Experimentally, Cu2ZnSnSe4 (I-4) has a band gap of 1.05 eV (kesterite, 300 K, direct).
Task: estimate the HSE06 hybrid DFT result for kesterite copper zinc tin selenide (I-4).
Answer: theoretical smallest direct gap 0.776 eV

Task: estimate the HSE06 hybrid DFT result for AuLaNaSb (F-43m).
Answer: theoretical smallest direct gap 0.642 eV

Q: What does DD-PBE0 give for Ba4OS3 (C2/m)?
A: The theoretical smallest direct gap is 3.669 eV.

Q: What does DD-r2SCANH give for InScO3 (R3c)?
A: The theoretical smallest direct gap is 5.391 eV.

Task: estimate the HSE06 hybrid DFT result for AuCs2H6In (Cm).
Answer: theoretical smallest direct gap 4.902 eV, hole mass (harmonic mean over directions) 1.553 m_e, shear modulus (Hill average) 3.50 GPa, Young's modulus (Hill average) 9.04 GPa, Poisson's ratio (Hill average) 0.292 and longitudinal speed of sound in a polycrystal 1.692 km/s

Task: estimate the PBEsol+D3(BJ) result for AsB5PSb3 (R3m) (+1.5% (10-10) biaxial strain, out-of-plane dimension fixed).
Answer: theoretical smallest direct gap 0.985 eV

In experiments on unstrained SnS2 (CdI2 type (C6), P-3m1), the smallest direct gap is 2.88 eV (direct transition, optical absorption).
Task: estimate the HSE06+D3 result for 2H-tin(IV) sulfide (P-3m1) (+0.8% (10-10) biaxial strain).
Answer: theoretical smallest direct gap 2.816 eV, energy relative to the unstrained cell 0.566 meV/atom and mean in-plane stress, positive in tension 0.579 GPa

Task: estimate the DFT-LDA result for ordered BeCdSe0.5S1.5 (Pm).
Answer: theoretical smallest direct gap 1.762 eV

Q: What does M06 give for GeMoN4Na2 (I-4) (under uniaxial strain of +1.6% in the [001] direction)?
A: The theoretical smallest direct gap is 3.937 eV.

Q: What does HSE06 hybrid DFT give for HfIn2O5 (Cmcm)?
A: The theoretical smallest direct gap is 4.163 eV and the hole mass (harmonic mean over directions) is 1.401 m_e.

Q: What does r2SCAN meta-GGA give for Rb2ZrCl2I4 (C2/m) (+1% biaxial strain in the (001) plane)?
A: The theoretical smallest direct gap is 2.329 eV.

Task: estimate the r2SCAN meta-GGA result for Ba3Se2Te (P-3m1).
Answer: theoretical smallest direct gap 2.355 eV

Q: What does evGW@r2SCAN give for InGa2AlSb4 (P-42m) (-1% biaxial strain in the (001) plane)?
A: The theoretical smallest direct gap is 1.004 eV.

Q: What does HSE06 hybrid DFT give for SrGeP2O8 (C2/m) (-1% uniaxial strain along [010])?
A: The theoretical smallest direct gap is 6.709 eV.

Task: estimate the DFT (PBEsol) result for Mg6SO3Se2 (P1) (at 6 GPa).
Answer: theoretical smallest direct gap 2.784 eV

Measurements on AlN (F-43m) find a smallest direct gap of 5.93 eV (film, spectroscopic ellipsometry).
Task: estimate the HSE06 hybrid DFT result for AlN (Fm-3m) (+1.2% shear strain between [110] and [001]).
Answer: theoretical smallest direct gap 7.244 eV

Q: What does r2SCAN0 give for CdAl4As4S (R3m)?
A: The theoretical smallest direct gap is 3.362 eV.

Task: estimate the HSE06 hybrid DFT result for Ca3MoO6 (R3).
Answer: theoretical smallest direct gap 4.170 eV

Q: What does GLLB-SC give for yttrium digermanate (C2/m) (-1% (001) biaxial strain)?
A: The theoretical smallest direct gap is 7.434 eV.

Task: estimate the HSE06 hybrid DFT result for MgBeSn2P2As2 (P1) (+3% biaxial strain in the (001) plane).
Answer: theoretical smallest direct gap 1.335 eV, energy relative to the unstrained cell 12.34 meV/atom and mean in-plane stress, positive in tension 2.717 GPa

In experiments on SiC (cubic, F-43m) at ambient pressure, the smallest direct gap is 6.0 eV (300 K).
Q: What does r2SCAN0 give for SiC (P-6m2) (at 4 GPa)?
A: The theoretical smallest direct gap is 3.496 eV.

Experimentally, unstrained ZrO2 (monoclinic, P21/c) has a smallest direct gap of 5.3 eV (electron energy loss spectroscopy).
Q: What does HSE06 hybrid DFT give for polar orthorhombic zirconium oxide (-1% (010) biaxial strain)?
A: The theoretical smallest direct gap is 5.689 eV.

Q: What does GFN1-xTB (tight binding) give for zirconium triselenide (P21/m) (remark: doubtful: the gap is so narrow that the bands may be crossed or inverted)?
A: The theoretical smallest direct gap is 0.457 eV.

Q: What does r2SCANh give for Zn2SSe (Pmn21)?
A: The theoretical smallest direct gap is 2.776 eV.

Task: estimate the HSE06 hybrid DFT result for Sc2Se2Te (Immm) (at 2 GPa).
Answer: theoretical smallest direct gap 2.042 eV

Task: estimate the HSE06 hybrid DFT result for BaBiIO2 (I4mm).
Answer: theoretical smallest direct gap 3.109 eV

Task: estimate the CAM-B3LYP result for LiSrP (P-6m2).
Answer: theoretical smallest direct gap 4.505 eV

Q: What does HSE06 hybrid DFT give for ordered Mg0.5Zn0.5Te (I-42d)?
A: The theoretical smallest direct gap is 2.696 eV.

Experimentally, unstrained InSe (rhombohedral, R3m) has a smallest direct gap of 1.35 eV.
Task: estimate the HSE06+D3(BJ) result for γ-indium(II) selenide (under uniaxial strain of -0.8% in the [11-20] direction).
Answer: theoretical smallest direct gap 1.212 eV

Task: estimate the HSE06 hybrid DFT result for Ag2CdSe2SnTe2 (Fmm2).
Answer: theoretical smallest direct gap 0.439 eV and hole mass (harmonic mean over directions) 0.173 m_e

Task: estimate the B3LYP result for Ba2Cl6Sr (P-62m).
Answer: theoretical smallest direct gap 6.106 eV

Q: What does DD-r2SCANH give for Cd2SSe (P-4m2)?
A: The theoretical smallest direct gap is 1.942 eV.